Computed values

At the PBEsol level, Ga3Al5N7As (P3m1) shows a calculated energy band gap of 0.00 eV. At the r2SCAN+D3(BJ) level, C16H10ZnN4O2 (P-1) (at p = 1 GPa) shows a calculated energy band gap of 2.54 eV. According to r2SCAN+D3(BJ), Bi2OS2 (P4/nmm) (at p = 2 GPa) has a calculated energy band gap of 1.05 eV. When Bi2OS2 (P4/nmm) is measured, the optical gap is 0.99 eV (from a Tauc plot that assumes a direct transition, at an unstated temperature, by diffuse reflectance, on a powder). According to PBEsol+DMFT, B20 MnSi (P213) (+1% biaxial strain in the (110) plane) has a calculated energy band gap of 0.00 eV. Experiment gives unstrained MnSi (P213) a band gap of 0 eV (a metal, no gap). At the HSE06 level, GeS3 (P2_1/m) (in the GeSe3 lattice) shows a calculated energy band gap of 0.50 eV. Measurements on unstrained GeS3 (amorphous) find an optical gap of 2.73 eV. At the HSE06+D3(BJ) level, TaSn2S2Se4 (Cm) shows a calculated energy band gap of 0.00 eV. According to optB88-vdW, Hg3Zn3S2Se4 (P3m1) has a calculated energy band gap of 0.00 eV. According to HSE06, Pb4SnSe3Te2 (R3m) has a calculated energy band gap of 0.69 eV. At the r2SCAN0 level, alpha-carbon tetrafluoride (at p = 2 GPa) shows a calculated energy band gap of 13.66 eV. According to PBEsol, Ba2PbS3 (P-3m1) (P3m1 order with 17% unlike pairs) has a calculated energy band gap of 1.18 eV. According to PBEsol+D3(BJ), Cu2ZnGeS2Te2 (C2) (biaxial ε∥ = +1.2%, (001) plane) (remark: doubtful: the gap is so narrow that the bands may be crossed or inverted) has a calculated energy band gap of 0.11 eV. At the r2SCAN+rVV10 level, MgCd2Y3Au2Ag (Amm2) (Amm2 ordered phase, 67% dissimilar pairs) shows a calculated energy band gap of 0.00 eV.